tantalum niobium sulfide (TaNbS₄) (R3m) by r2SCAN+D3(BJ) => bulk modulus 53 GPa
uranium cobalt arsenide (UCoAs₂) (P4/nmm) by PBEsol => computed band gap 0.00 eV
Zn2Sn2Se3Te (P4mm) by PBEsol => volume 23.6 Å³ per atom
C8H18N2O4 (C2/m), at 4.5 GPa by r2SCAN+D3(BJ) => lowest optical phonon at the zone centre (negative if imaginary) -91.94 cm⁻¹
CuAs₂O₆ (P-1) by rev-vdW-DF2 => largest spin moment on one atom 0.567 μB
molybdenum thallium chloride (MoTlCl₆) (Fm-3m) by WC => density of states within about 0.2 eV of the Fermi level 0.969 states/eV per atom, spin polarisation near the Fermi level 99.84 %, largest spin moment on one atom 0.766 μB
barium strontium titanium oxide (Ba₂SrTi₃O₉) (Cm) by rigid-ion Morse (force field) (remark: doubtful; without LO-TO splitting) => highest zone-center phonon 695 cm⁻¹
Ta2O5 (C2/m) by vdW-DF3-opt2 => computed band gap 3.30 eV; vs experiment: Ta2O5 (Amm2): band gap = 4.0 eV (powder, diffuse reflectance)
Mn₄GaC₂As (P-6m2) by MACE-MPA-0 (machine-learned potential) => shear modulus (Hill average) 55.01 GPa, Young's modulus (Hill average) 133.0 GPa, elastic constant C11 165.4 GPa, elastic constant C12 30.16 GPa, elastic constant C13 32.32 GPa, elastic constant C33 165.4 GPa
Cu₂CdGeTe₄ (Ama2), cell parameters taken from Cu₂CdSiTe₄ by HSE06 => computed band gap 0.41 eV
Al₆Se₅S (P3m1), under biaxial strain of -1.5% in the (0001) plane by rev-vdW-DF2 => volume 24.0 Å³ per atom
Ta₄Al₃ intermetallic (I4/mmm) by r2SCAN => density 11.03 g/cm³, mean distance to the nearest neighbour 2.798 Å, lattice constant a 3.431 Å, lattice constant c 20.57 Å, mean distance from the Ta site to its 9 nearest neighbours 2.830 Å
SnSi₅C₆ (R3), uniaxial strain ∥ [0001]: -1% by r2SCAN => volume 11.1 Å³ per atom
Ag₅NiSn₂ intermetallic (R3m) by HSE06 => density of states within about 0.2 eV of the Fermi level 0.263 states/eV per atom
scandium iron carbide (Sc₂FeC₂) (C2/m) by r2SCAN => mean distance from the Fe site to its 3 nearest neighbours 1.882 Å
sodium tantalum fluoride (Na₃TaF₈) (C2/c), under biaxial strain of +2% in the (100) plane by GW (G₀W₀@PBE) => computed smallest direct gap 9.069 eV